{"formula": "trigonal Au1 Pd1", "sg": "P-3m1, no. 164", "xc": "DFT (PBEsol)", "c-axis ρ_e-ph at room temperature [μΩ cm]": 9.075, "λ_e-ph": 0.217, "conduction-electron mean free path at room temperature [nm]": 13.23, "measured": "Au1 Pd1 (alloy, Fm-3m): resistivity = 23.53 μΩ cm (293 K, recommended value from a critical evaluation of measurements)"}
{"formula": "hexagonal As1 Pd1 Sr1", "sg": "P63/mmc, no. 194", "xc": "DFT (PBEsol)", "remark": "doubtful", "c-axis ρ_e-ph at room temperature [μΩ cm]": 440.1, "λ_e-ph": 0.645}
{"formula": "tetragonal P3 Si1 Ta2", "sg": "P-4m2, no. 115", "xc": "DFT (PBEsol)", "remark": "doubtful", "c-axis ρ_e-ph at room temperature [μΩ cm]": 84.03, "λ_e-ph": 0.522}
{"formula": "tetragonal Cu3 Mo1", "sg": "P4/mmm, no. 123", "case": "lattice fixed to that of TaCu3", "xc": "DFT (PBEsol)", "remark": "doubtful", "c-axis ρ_e-ph at room temperature [μΩ cm]": 26.38}
{"formula": "Y2NiIn", "sg": "P4/mmm", "xc": "DFT (PBEsol)", "remark": "doubtful", "c-axis ρ_e-ph at room temperature [μΩ cm]": 28.22}
{"formula": "hexagonal B4 Y1 Zr1", "sg": "P6/mmm, no. 191", "xc": "DFT (r2SCAN)", "remark": "doubtful: two programs disagree under PBEsol", "c-axis ρ_e-ph at room temperature [μΩ cm]": 11.21}
{"formula": "hexagonal S1 Ti1", "sg": "P63/mmc, no. 194", "xc": "DFT (r2SCAN)", "c-axis ρ_e-ph at room temperature [μΩ cm]": 46.84, "λ_e-ph": 0.576, "conduction-electron mean free path at room temperature [nm]": 3.411}
{"formula": "SrCdSi", "sg": "P63/mmc", "case": "on the lattice of SrAgSi", "xc": "DFT (PBEsol)", "remark": "doubtful", "c-axis ρ_e-ph at room temperature [μΩ cm]": 249.1, "conduction-electron mean free path at room temperature [nm]": 4.238}
{"formula": "AlB2-type ZrB2", "xc": "DFT (r2SCAN)", "remark": "doubtful: two programs disagree under PBEsol", "c-axis ρ_e-ph at room temperature [μΩ cm]": 5.921, "measured": "resistivity = 9.2 μΩ cm (298 K)"}
{"formula": "tetragonal C1 Nb1 Ti1", "sg": "P4/nmm, no. 129", "xc": "DFT (r2SCAN)", "c-axis ρ_e-ph at room temperature [μΩ cm]": 174.3, "λ_e-ph": 0.566, "conduction-electron mean free path at room temperature [nm]": 3.455}
{"formula": "AlB2-type ScB2", "xc": "DFT (PBEsol)", "remark": "doubtful: two programs disagree under PBEsol", "c-axis ρ_e-ph at room temperature [μΩ cm]": 8.382, "measured": "resistivity = 55 μΩ cm (293 K, approximate, read from a figure)"}
{"formula": "hexagonal C2 N3 V2 W3", "sg": "P-6m2, no. 187", "xc": "DFT (PBEsol)", "remark": "doubtful", "c-axis ρ_e-ph at room temperature [μΩ cm]": 152.4}
{"formula": "trigonal C2 N3 Ta4 V1", "sg": "P3m1, no. 156", "xc": "DFT (PBEsol)", "remark": "doubtful", "c-axis ρ_e-ph at room temperature [μΩ cm]": 349.0}
{"formula": "tetragonal Ag1 Au1 Sc1 Y1", "sg": "P4mm, no. 99", "xc": "DFT (r2SCAN)", "c-axis ρ_e-ph at room temperature [μΩ cm]": 40.97, "λ_e-ph": 0.475, "conduction-electron mean free path at room temperature [nm]": 4.552}
{"formula": "HfTa2Nb3N6", "sg": "P-6m2", "xc": "DFT (PBEsol)", "remark": "doubtful", "c-axis ρ_e-ph at room temperature [μΩ cm]": 33.51}
{"formula": "hexagonal HfB2", "xc": "DFT (PBEsol)", "remark": "doubtful: two programs disagree under PBEsol", "c-axis ρ_e-ph at room temperature [μΩ cm]": 5.502, "measured": "resistivity = 8.8 μΩ cm (293 K)"}